Calculated properties

| compound | symmetry | measured | method | remark | result |
|---|---|---|---|---|---|
| MgBeTe2 | I-42d | - | HSE06 | - | computed least direct gap 2.86 eV; density 4.35 g/cm³; energy above competing phases 39 meV/atom |
| Ba2Zr3S8 | C2/m | - | HSE06 | - | computed least direct gap 2.55 eV |
| CuPt-ordered InGaP2 | R3m | band gap 1.85 eV (CuPt-ordered, 298 K, ordered alloy, smallest gap observed) | HSE06+D3 | - | computed least direct gap 1.68 eV; density 4.61 g/cm³; energy above competing phases 40 meV/atom |
| Li2Ni3F8 | P4_332 | - | HSE06 | - | computed least direct gap 6.09 eV |
| CaSb2Te4 | R-3m | - | HSE06 | - | computed least direct gap 1.05 eV |
| SrInIO6 | P-31c | - | HSE06 | - | computed least direct gap 4.31 eV |
| SrLaCuS3 | Pnma | SrLaCuS3 (alloy, Pnma): band gap 1.86 eV (diffuse reflectance) | HSE06 | - | computed least direct gap 2.03 eV; density 4.77 g/cm³; energy above competing phases -19 meV/atom |
| Ba3Cd2P4 | C2/m | - | HSE06 | - | computed least direct gap 0.28 eV |
| Zn4TeSe3 | R3m | - | HSE06 | - | computed least direct gap 1.52 eV |
| Sr3N2 | Ia-3 | - | HSE06 | - | computed least direct gap 1.22 eV |
| La2IrO6 | P2_12_12_1 | - | r2SCAN | - | computed least direct gap 0.99 eV |
| ZnIn2SeS3 | P2/m | - | HSE06 | - | computed least direct gap 2.18 eV |
| FeIrO4 | Cmmm | - | HSE06 | - | computed least direct gap 1.33 eV |
| Mg2SnSiN4 | I-42m | - | HSE06 | - | computed least direct gap 3.19 eV |
| Sb4SiTe7 | P-3m1 | - | HSE06 | - | computed least direct gap 0.53 eV |
| neodymium magnesium titanate | P2_1/c | - | HSE06 | 4f levels left out | computed least direct gap 5.12 eV; computed band gap with spin-orbit coupling 5.01 eV |
| Y2WO6 | P2/c | Y2WO6 (P21/m): density 6630 kg/m³ | HSE06 | - | computed least direct gap 4.96 eV; density 6.82 g/cm³; energy above competing phases -25 meV/atom |
| Ba4CaMn2MoO12 | R3m | - | r2SCAN+U | - | computed least direct gap 2.37 eV |
| Cu2ZnGeTe4 | I-4 | Cu2ZnGeTe4 (stannite, I-42m): density 6.067 g/cm³ (300 K, X-ray) | HSE06+D3 | - | computed least direct gap 0.96 eV; density 6.18 g/cm³; energy above competing phases -5 meV/atom |
| InGeS3 | P-31m | - | HSE06 | - | computed least direct gap 2.65 eV |
| stannite CuZn2InSe4 | - | - | HSE06 | - | computed least direct gap 1.44 eV; computed band gap with spin-orbit coupling 1.34 eV |
| Li5Cu2Fe5O12 | C2 | - | r2SCAN+U | - | computed least direct gap 1.58 eV |
| CrO(PO4) | Pnma | - | HSE06 | - | computed least direct gap 3.19 eV |
| HfGeTe3 | Pnma | - | HSE06 | - | computed least direct gap 0.59 eV |